Simulation summary

According to DFT-r2SCAN, Ge1 In1 Zn1 (F-43m, #216) has a density of electronic states g(E) within roughly 0.2 eV on either side of the Fermi level of 0.480 states/eV per atom and an average Fermi velocity of 9.534 10⁵ m/s. According to GFN1-xTB (tight binding), Al4 Ga1 In1 P6 (C222, #21) (uniaxially strained by -0.75% along [010]) has a volume of 22.3 A^3/atom. According to PET-OMat-S (machine-learned potential), Nb2ZrSiO8 (Pmm2) has a volume of 10.9 A^3/atom. According to PET-OMat-S (machine-learned potential), Al1 O3 Y1 (R-3c, #167) (uniaxially strained by +1% along [0001]) has a strain energy E_s of 1.042 meV atom⁻¹ and a tension-positive uniaxial stress of 3.157 GPa. Experiment gives Ge1 Mg1 N2 (Pna21) a band gap of 4.28 eV (film, optical transmittance). According to GW (G0W0@PBE), Ge1 Mg1 N2 (R3m, #160) has a calculated electronic band gap of 1.60 eV. According to DFT-PBE, Ge1 Nb1 Si5 W2 (Cm, #8) has a density of 8.674 g/cm³, a mean distance to the closest neighbouring atom of 2.646 Å, a cell length a of 8.688 Å, a b of 3.263 Å, a unit-cell parameter c of 9.821 Å and a β (conventional cell) of 112.1 °. According to rigid-ion Morse (force field), MgZn3O4 (P3m1) (-0.75% biaxial strain in the (10-10) plane) has a volume of 11.7 A^3/atom. According to DFT-PBE, CoAu3AgCd3 (P4mm) (-2.4% uniaxial strain along [001]) has a calculated electronic band gap of 0.00 eV. As measured, Cu (Fm-3m) has a shear modulus of 48.3 GPa (293 K, 99.9% purity), a Young's modulus of 129.8 GPa (isotropic), a C11 of 168 GPa (single crystal, 300 K) and a C12 of 123 GPa (fcc, single crystal, 298 K). At the DFT-PBE level, fcc Cu shows a density of electronic states g(E) within roughly 0.2 eV on either side of the Fermi level of 0.307 states/eV per atom, an average Fermi velocity of 10.78 10⁵ m/s, a Voigt–Reuss–Hill shear modulus of 51.52 GPa, a polycrystalline Young's modulus (Hill) of 137.9 GPa, an elastic constant C11 of 177.8 GPa and an elastic constant C12 of 124.3 GPa. According to PBE+D3(BJ), S4 Sn1 V1 (P2/m, #10) (+1.5% equibiaxial strain in (100)) (remark: not the ground state) has a cell length a of 5.341 Å, a b of 3.489 Å, a unit-cell parameter c of 6.369 Å, a density of 4.168 g/cm³, a mean distance to the closest neighbouring atom of 2.419 Å and a shortest V–X distance (X in the first shell) of 2.377 Å. According to DFT-PBE, Cd2 Mg2 Se3 Te1 (P3m1, #156) (+2.4% equibiaxial strain in (0001)) has a lowest q = 0 optical phonon frequency ν_opt (minus sign if imaginary) of 30.55 1/cm. At the DFT-PBEsol level, CaCl2-type CaBr2 (-2.4% equibiaxial strain in (100)) (remark: without LO-TO splitting) shows a highest optical phonon frequency at Γ of 226 1/cm. According to DFT (LDA), Hf3 N4 Zr1 (C2/c, #15) has a density of electronic states g(E) within roughly 0.4 eV on either side of the Fermi level of 0.286 states/eV per atom. At the DFT-r2SCAN level, orthorhombic Ca2Si (Pnma) shows a lowest q = 0 optical phonon frequency ν_opt (minus sign if imaginary) of 93.31 1/cm. At the DFT (LDA) level, Bi1 Cs1 F4 (R-3m, #166) (applied [0001]–[1-100] shear of +2.25%) shows a strain energy E_s of 0.641 meV atom⁻¹ and a τ of 0.480 GPa. At the CHGNet 0.3.0+D3(BJ) (machine-learned potential) level, Co3 Li4 O8 Ta1 (R-3m, #166) (uniaxially strained by -3% along [0001]) shows a strain energy E_s of 2.452 meV atom⁻¹ and a tension-positive uniaxial stress of -2.893 GPa. According to DFT-r2SCAN, La4 O9 Y2 (R3, #146) has a volume of 15.5 A^3/atom. At the r2SCAN0 level, Al1 B1 N2 (P-4m2, #115) shows a calculated electronic band gap of 5.50 eV. According to rSCAN, Li2CdZnP2 (R3m) (+1% biaxial strain in the (0001) plane) has a calculated electronic band gap of 1.44 eV. At the DFT (LDA) level, As1 Cu2 P1 Pb1 (P4mm, #99) shows a volume of 19.8 A^3/atom. According to PET-MAD-S 1.6 (machine-learned potential), TaNb6P7 (P-6m2) has an elastic constant C44 of 163.2 GPa. According to PBE+D3(BJ), CdZn2S2Se (P3m1) (-1.2% biaxial strain in the (0001) plane) has a directionally averaged hole effective mass (harmonic mean) of 0.352 mₑ. In the lab, unstrained Cu2O (Pn-3m) shows a volume of 12.97 Å³/atom (diffraction). According to DFT-PBE, Cu2O (Pn-3m) (+0.75% uniaxial strain along [001]) has a volume of 13.5 A^3/atom. According to DFT-PBEsol, Mo1 Se8 Sn1 Zr2 (P2/m, #10) has a density of electronic states g(E) within roughly 0.4 eV on either side of the Fermi level of 0.417 states/eV per atom.